Calculated properties

Formula, Space group, System, Functional, Result, experiment
ZnCoSe2, I-42d, -, r2SCAN+rVV10, density 5.40 g/cc; E_hull (compound itself excluded from the hull) 22 meV per atom; cohesive energy (E_coh) 3.56 eV atom⁻¹, -
RbIn2Cl2F5, I4/mmm, -, r2SCAN+rVV10, bulk modulus B0 26 GPa, -
LiBaP, P-6m2, -, the Wannier-Mott model (on r2SCAN's masses and permittivity), computed exciton binding energy Eb accounted for in the optical band gap 0.03 eV, -
MnF2, Pa-3, -, GGA-PBE, volume per atom 12.3 A^3/atom, MnF2 (P42/mnm): volume = 13.10 Å³/atom (diffraction)
indium zinc sulfide (ZnIn2S4), I-42m, -, r2SCAN+rVV10, density 4.33 g/cc; E_hull (compound itself excluded from the hull) 192 meV per atom; cohesive energy (E_coh) 3.40 eV atom⁻¹, ZnIn2S4 (layered hexagonal): density = 4.38 g/cm³
lanthanum nitride (LaN), Cmcm, -, GGA-PBE, density 6.14 g/cc; E_hull (compound itself excluded from the hull) 131 meV per atom; cohesive energy (E_coh) 5.91 eV atom⁻¹, "LaN (Fm-3m): cohesive energy = 1205 kJ/mol (heats of formation); LaN (cubic, Fm-3m): density = 6.73 g/cm³ (298 K)"
molybdenum trifluoride (MoF3), Pm-3m, transition: Néel, r2SCAN+U fit to orders, molecular-field Néel point (fit to ordered spin states) 355 K; θCW (fit to energies of magnetic configurations) -362 K; spin-wave bandwidth from exchange constants fitted to magnetic orderings 61 meV; magnon velocity vm by energy-mapping analysis 21.8 km/s, -
CsCr2F5, C2/c, -, r2SCAN+U, maximum local moment m_max 3.13 μ_B; saturation magnetic polarisation Js 0.00 T; E(lowest non-FM order) − E(FM) -32.2 meV per magnetic atom, -